Tl2NbO3F [No. 107] (-0.5% uniaxial strain along [100]) was studied in HSE06, where its theoretical minimum direct energy gap equals 3.597 eV.
Sr2IrO4 [I4/mmm] was studied in SevenNet-l3i5 (machine-learned potential), where its mean atomic volume equals 14.3 Å^3/atom. In the lab, Sr2IrO4 (I41/acd) shows a volume of 13.89 Å³/atom (diffraction).